At the HSE06+D3 level, CI$_2$Se$_4$ [Pna2$_1$] shows a calculated smallest direct gap of 2.490 eV and a hole mass (harmonic mean over directions) of 1.584 m_e.
According to hybrid DFT (HSE06), MgGeO$_3$ ilmenite has a calculated smallest direct gap of 6.158 eV and a hole mass (harmonic mean over directions) of 1.689 m_e. When MgGeO3 (Pbca) is measured, the optical gap is 5.68 eV (polycrystal, 295 K, diffuse reflectance).
At the DFT-PBEsol level, beta-Bi$_2$O$_3$ shows a calculated smallest direct gap of 1.380 eV. As measured, it has a band gap of 2.58 eV (β, tetragonal).
According to r²SCANh, Ca$_4$HfPtO$_8$ [P2/m] (-4.5% biaxial strain in the (010) plane) has a calculated smallest direct gap of 2.261 eV and a median energy of the optical transitions of 9.601 eV.
At the DD-RSH-CAM level, Cs4Cu2PBi [Amm2] shows a calculated smallest direct gap of 1.757 eV and a median energy of the optical transitions of 4.041 eV.
According to SCAN0, tetragonal CaTiO$_3$ perovskite (-2.25% uniaxial strain along [001], other dimensions held) has a calculated smallest direct gap of 4.988 eV. As measured, unstrained CaTiO3 (orthorhombic perovskite, Pnma) has a smallest direct gap of 3.5 eV (Gamma-Gamma, approximate).
According to DD-RSH-CAM, BaPtTeO$_6$ [P312] has a calculated smallest direct gap of 5.423 eV.
According to HSE06@PBE, 4H-ZnS (-1% uniaxial strain along [0001]) has a calculated smallest direct gap of 3.470 eV. Experiment gives unstrained ZnS (4H, P63mc) a band gap of 3.85 eV.